According to r2SCAN+rVV10, In₁₂Pd₈IrRhLi₁₀ in F-43m, no. 216 has a volume of 16.5 Å³ per atom.
At the r2SCAN+rVV10 level, BiLuS₃ in Pnma, no. 62 shows a volume of 23.8 Å³ per atom.
According to r²SCAN, Zr₃N₄ in R-3m, no. 166 has a volume of 12.3 Å³ per atom. In the lab, Zr3N4 (I-43d) shows a volume of 10.94 Å³/atom (diffraction).
At the r²SCAN level, Ni₉LaGe₂ in I4₁/amd, no. 141 shows a volume of 12.8 Å³ per atom.